Computed values

GGA-PBEsol predicts that the (100) facet of Pd1 Ta1 [P4/nmm, #129] (t_film = 4.9 Å) has a surface energy of 2.74 J/m².
HSE gives the (100) facet of Mo1 Nb8 V2 [C2/m, #12] (t_film = 15.1 Å) a vacuum work function of 4.07 eV.
GGA-PBEsol gives Ag1 Sr4 [I4/m, #87] a density of electronic states g(E) within roughly 0.2 eV on either side of the Fermi level of 1.255 states/eV per atom.
BLYP predicts that the (110) surface of SrY3In2 [Pmc21] (4.7 Å film) (remark: doubtful: it includes the strain energy of another functional's geometry) has a surface energy of 0.79 J/m².
HSE gives the (001) facet of orthorhombic gadolinium orthochromite (t_film = 10.5 Å) (remark: not the ground state) a calculated band-gap energy of 3.17 eV. Measurements on bulk GdCrO3 (Pnma) find a band gap of 3.21 eV (powder, UV-Vis diffuse reflectance).
GGA-PBEsol predicts that the (110) facet of Nb9 Ta1 [P4/mmm, #123] (t_film = 9.2 Å) has a vacuum work function of 4.65 eV.
r²SCAN predicts that a neutral Zn(Co) center in zinc cobaltite (ZnCo2O4) [Fd-3m, #227] (28-atom host supercell) has a M_tot per cell of 1 μ_B and a largest atomic spin magnetic moment of 0.254 μ_B.
MACE-MPA-0 (machine-learned potential) gives Al2 Mg1 Pd1 Pt2 Zr3 [Amm2, #38] a volume per atom of 18.3 Å^3/atom.
r²SCAN gives In8P4As3Sb [P3m1] a lattice parameter a of 4.275 Å and a c lattice constant of 28.19 Å.
mTASK predicts that Mg1 Te6 Zn5 [P3m1, #156] has a calculated largest eigenvalue gap in the neighborhood of the Fermi level of 2.700 eV and a calculated occupied-unoccupied gap of 2.700 eV.
r²SCAN predicts that a neutral In(Au) center (12-fold site) in Au8 Cu1 In2 [Immm, #71] (33-atom host supercell) has a density of electronic states g(E) within roughly 0.4 eV on either side of the Fermi level of 0.306 states/eV per atom.
HSE predicts that Mn4AlSnC2 [P-6m2] (remark: not the ground state) has a density of electronic states g(E) within roughly 0.4 eV on either side of the Fermi level of 0.331 states/eV per atom, a spin polarization ratio near the Fermi energy of 14.89 % and a largest atomic spin magnetic moment of 3.264 μ_B.
HSE gives vanadium incorporated on the Si sublattice in orthorhombic beryllium silicon nitride (1-in-8 replacement) a substitution energy E_sub of 1.72 eV.
HSE predicts that Ir2Co2PbGeO12 [P31m] has a largest atomic spin magnetic moment of 0.956 μ_B.
r²SCAN predicts that MgCdTe2 [Pmn21] has a calculated direct gap Eg,dir of 1.998 eV.
r²SCAN+D3(BJ) predicts that Nb1 Pt1 S2 Se2 [Pm, #6] has an average layer spacing d_avg of 5.928 Å.